ordered Hg0.75Zn0.25Te (Pc) was studied in Stillinger-Weber (force field), where its volume equals 32 Å³/atom. Hf3Ti3CoSeS (P-6) was studied in HSE06, where its bulk modulus equals 153 GPa. Within PBEsol, KCuH3 (I4/mmm) (remark: without LO-TO splitting) is found to have a top optical phonon of 1554 cm-1. Pb2H2Cl4 (P2_1/c) was studied in DD-r2SCANH, where its calculated smallest direct gap equals 2.607 eV. Cu4In2Sn (R-3m) (at 6 GPa) was studied in r2SCAN, where its change in volume equals -7.438 %. Within r2SCANh, SrTi3O7 (P2_1/m) (uniaxial [100] strain of +2%, laterally clamped) is found to have a calculated smallest direct gap of 4.087 eV. Within HSE06, Hf3Co4Al (R-3m) is found to have a density of states within about 0.2 eV of the Fermi level of 0.258 states/eV per atom, a spin polarisation near the Fermi level of 38.90 %, a shear modulus (Hill average) of 95.47 GPa, a Young's modulus (Hill average) of 228.1 GPa, an elastic constant C11 of 265.1 GPa and an elastic constant C12 of 59.05 GPa. CsCl-type iron monoaluminide (uniaxial strain ε = +2% along [110]) was studied in HISS (remark: doubtful: the cells may be in different spin or electronic states, so their differences needn't come from the stated change), where its density of states within about 0.2 eV of the Fermi level equals 0.497 states/eV per atom, its spin polarisation near the Fermi level equals -52.47 % and its largest spin moment on one atom equals 2.204 μB. Experiment gives unstrained FeAl (Pm-3m) an ordered moment of 0 μB (for Fe). C5H4N2O3Se2 (P-1) (fixed C5H4N2O3S2 cell) was studied in r2SCAN+D3(BJ)-ATM, where its hole mass (harmonic mean over directions) equals 2.068 m_e. Within HSE06, NbTa2W5 (Pm) is found to have an energy of formation of -0.1 eV/atom. rhombohedral dibismuth tritelluride (R-3m) (uniaxial strain ε = +2.4% along [0001]) was studied in rVV10, where its mean electron mass equals 0.09 m_e. In the lab, unstrained Bi2Te3 (tetradymite, R-3m) shows an electron mass of 0.58 m_e (density-of-states). Within r2SCAN, TaNbRu2Ir4 (Pmm2) (fixed TaNbRu2Co4 cell) is found to have a mean distance to the nearest neighbour of 2.607 Å and a mean distance from the Ir site to its 12 nearest neighbours of 2.622 Å. Within LAK, YNaPb2S4 (P2/m) is found to have a calculated band gap of 1.9 eV. Within HSE12s, Ti2Ru7 (Fmmm) (uniaxial strain ε = +0.5% along [001]) is found to have a calculated band gap of 0.0 eV. Mn4C2PSe (P-6m2) was studied in PBEsol, where its elastic constant C13 equals 152.9 GPa, its elastic constant C33 equals 265.6 GPa, its elastic constant C44 equals 25.05 GPa, its largest spin moment on one atom equals 1.747 μB, its Poisson's ratio (Hill average) equals 0.377 and its longitudinal speed of sound in a polycrystal equals 6.218 km/s. Li2N2C2SO (Pm) was studied in rev-vdW-DF2, where its elastic Debye temperature equals 347.7 K. Within PBEsol, CoNiInSb (Pmma) (ε_biax = -1.5% in the (100) plane) is found to have a density of states within about 0.2 eV of the Fermi level of 0.790 states/eV per atom, a spin polarisation near the Fermi level of -39.99 %, a largest spin moment on one atom of 0.475 μB, an energy relative to the unstrained cell of 3.456 meV/atom and a mean in-plane stress, positive in tension of -1.468 GPa. Within MS0, NbAu5 (Cmmm) (-1% biaxial strain in the (001) plane) is found to have a density of states within about 0.2 eV of the Fermi level of 0.791 states/eV per atom, an energy relative to the unstrained cell of 1.305 meV/atom and a mean in-plane stress, positive in tension of -0.898 GPa. Within HSEsol+SOC, CaSF (C2/m) is found to have a volume of 18 Å³/atom. PuS (P63/mmc) (started as wurtzite) was studied in SOGGA, where its density of states within about 0.2 eV of the Fermi level equals 3.041 states/eV per atom, its mean Fermi velocity equals 0.703 10⁵ m/s, its spin polarisation near the Fermi level equals 92.12 %, its largest spin moment on one atom equals 5.399 μB and its energy relative to the Pm-3m structure equals 125.7 meV/atom. Within r2SCAN, In6WO12 (R-3) (uniaxial strain ε = +3.6% along [0001]) is found to have a lattice constant a of 9.430 Å, a lattice constant c of 9.296 Å, a density of 7.410 g/cm³, a mean distance to the nearest neighbour of 2.019 Å, a shortest distance from In to its first shell of neighbours of 2.066 Å and a longest distance from In to its first shell of neighbours of 2.336 Å. Measurements on unstrained In6WO12 (R-3) find a = 9.494, c = 8.952 Å. Nb10W (C2/m) was studied in GFN1-xTB (tight binding), where its volume equals 19 Å³/atom. Within revM11, Y3ScO6 (R3) is found to have a calculated band gap of 11.6 eV. MnFe3 (Fm-3m) was studied in MACE-MPA-0 (machine-learned potential), where its volume equals 11 Å³/atom. HfIrIn5 (P4/mmm) was studied in PET-MAD-S 1.6 (machine-learned potential), where its bulk modulus equals 88 GPa. TiTaPt2AlCu3 (Pmm2) (biaxially strained by -3% in the (001) plane, cell otherwise fixed) was studied in r2SCAN, where its density of states within about 0.2 eV of the Fermi level equals 0.577 states/eV per atom and its mean in-plane stress, positive in tension equals -13.88 GPa. Within r2SCAN, Sc2Ga4AlInO12 (C2) (uniaxial [100] strain of +2%, laterally clamped) is found to have a mean distance to the nearest neighbour of 1.891 Å, a shortest distance from Ga to its first shell of neighbours of 1.830 Å and a longest distance from Ga to its first shell of neighbours of 1.903 Å. chalcopyrite ZnSiAs2 (I-42d) (+1.2% uniaxial strain along [001]) was studied in PET-MAD-S 1.6 (machine-learned potential), where its energy relative to the unstrained cell equals 0.714 meV/atom and its uniaxial stress, positive in tension equals 0.912 GPa. AuRhO2 (R-3m) (+5.4% shear strain between [1-100] and [0001]) was studied in TASK (remark: doubtful), where its mean electron mass equals 0.52 m_e. V5Pt3 (P-4m2) was studied in PET-MAD-S 1.6 (machine-learned potential), where its elastic constant C44 equals 42.11 GPa, its Poisson's ratio (Hill average) equals 0.359, its longitudinal speed of sound in a polycrystal equals 5.027 km/s, its transverse speed of sound in a polycrystal equals 2.354 km/s and its elastic Debye temperature equals 327.6 K. Ir5Ag (P4/mmm) (fixed Ir5Cu cell) was studied in HSE06, where its calculated band gap equals 0.0 eV. Pd3Ag2Pb (Cmmm) was studied in optB88-vdW, where its energy of formation equals -0.1 eV/atom.